Computed values

formula & symmetry & measured & method & remark & net magnetization [μB per atom] \\
\hline
W2YbLiO8 & P2/c & - & BLYP & in its own antiferromagnetic order & 0.00 \\
hcp erbium & - & saturation moment per atom = 9.1 μB (low-temperature saturation magnetization) & vdW-DF2 & 4f moments left out & 0.00 \\
L12 FePt3 & Pm-3m & FePt3 (disordered, Fm-3m): saturation moment per atom = 1 μB (disordered by plastic deformation, 24.9 at.% Fe) & revPBE & in its own antiferromagnetic order & 0.00 \\
tetragonal pentamolybdenum trisilicide & I4/mcm & - & MS2 & - & 0.00 \\
pyrite-type RhSe2 & Pa-3 & - & r2SCAN meta-GGA & - & 0.00 \\
UB2 & P6/mmm & - & vdW-DF2 & - & 0.35 \\
uranium trialuminide (UAl3) & Pm-3m & - & GGA-PBEsol & in its own antiferromagnetic order & 0.00 \\
ytterbium hexaboride (YbB6) & Pm-3m & - & BEEF-vdW & - & 0.00 \\
Cu3MgO6H6Cl2 & P-3m1 & - & GGA-PBE & in its own antiferromagnetic order & 0.00 \\
hematite (ferric oxide) & - & saturation moment per atom = 0.002 μB (α (hematite), in a saturating field, along perpendicular to [111], weak ferromagnetic moment of canted antiferromagnet) & BLYP & in its own antiferromagnetic order & 0.00 \\
europium iron garnet (Eu3Fe5O12) & - & saturation moment per atom = 0.139 μB (garnet, 0 K) & GGA-PBEsol & - & 0.65 \\
hcp terbium & P63/mmc & saturation moment per atom = 9.34 μB (hcp, 0 K) & vdW-DF3-opt2 & 4f moments left out & 0.00 \\
cubic perovskite potassium manganese fluoride & - & - & r2SCAN+rVV10 & in its own antiferromagnetic order & 0.00 \\
manganese bismuth telluride (Bi2MnTe4) & R-3m & - & LAK & - & 0.71 \\
perovskite potassium cobalt fluoride & - & - & revTPSS & in its own antiferromagnetic order & 0.00 \\
Ni2VGa & Fm-3m & - & OFR2 & - & 0.00 \\
U3Si & I4/mcm & - & OFR2 & - & 0.00 \\
CdEuGeSe4 & Ama2 & - & GGA-PBEsol & in its own antiferromagnetic order & 0.00 \\
ZrAu2 & I4/mmm & - & r2SCAN+D3 & in its own antiferromagnetic order & 0.00 \\
FePb4Sb6S14 & P21/c & - & PBE+D3 & D3 may have made this false; in its own antiferromagnetic order & 0.00 \\
B20 iron germanide & P213 & saturation moment per atom = 0.5 μB (cubic B20) & BEEF-vdW & - & 0.57 \\
Ti3GeC2 MAX phase & - & - & optB86b-vdW & - & 0.00 \\
Ni31Si12 & P321 & - & revTPSS & - & 0.00 \\
C14 Laves phase Fe2Nb & P63/mmc & - & MS2 & - & 0.89 \\